DFT results

r²SCAN+rVV10 run on TiAsTe in Immm finished: volume per atom = 20.0 Å3/atom [expt.: volume = 20.00 Å³/atom (153 K, diffraction)]